DFT results

According to MVS, Ca3NbO8V (Cm) has a calculated band gap of 3.97 eV.
At the DFT (PBEsol) level, Ni2Rh7(10-10) surface (P-31m) (7.9-Å-thick slab) shows a calculated band gap of 0.00 eV.
According to PBEsol+DMFT, the (100) surface of MnCr2WO8 (Cmmm) (9.5 Å film) (remark: not the ground state) has a calculated band gap of 0.00 eV.
At the MS-B86bl level, Hg2MgTe3(0 1 0) surface (Cc) (13.7-Å-thick slab) shows a calculated band gap of 0.96 eV.
At the rev-vdW-DF2 level, BaPb3(0001) surface (R-3m) (14.3-Å-thick slab) shows a calculated band gap of 0.00 eV. In experiments on bulk BaPb3 (R-3m), the band gap is 0 eV (a metal, no gap).
According to HSEsol, Ni6GeTe2 (I4mm) has a calculated band gap of 0.00 eV.
According to HSE06 hybrid DFT, AgBi2Se3Cl (P21/m) has a calculated band gap of 1.01 eV.
At the DFT (PBEsol) level, Ni2PtRu3(1 0 0) surface (Pmma) (3.7-Å-thick slab) shows a calculated band gap of 0.00 eV.
At the PBEsol+DMFT level, PtRh2(0 0 1) surface (I4/mmm) (11.5-Å-thick slab) shows a calculated band gap of 0.00 eV.
According to HISS+SOC, Y3Sb2Se (P-3m1) has a calculated band gap of 0.00 eV.
At the HSE06 hybrid DFT level, the (010) surface of PtAu5 (Cmmm) (11.9 Å film) shows a calculated band gap of 0.00 eV.
At the DFT-LDA level, As3Ga3InP(0 1 0) surface (P1) (4.0-Å-thick slab) shows a calculated band gap of 1.63 eV.
According to HSE06 hybrid DFT, the (110) surface of TiHg (P4/mmm) (12.7 Å film) has a calculated band gap of 0.00 eV.
At the LC-ωPBE level, Ga2SeS4 (I4/m) shows a calculated band gap of 7.69 eV.
At the HSE06 hybrid DFT level, CuGe2Hg2Na3S8 (C2) shows a calculated band gap of 1.72 eV.
According to HSE06 hybrid DFT, Ag3KS2Se2Zr (Cmm2) has a calculated band gap of 2.18 eV.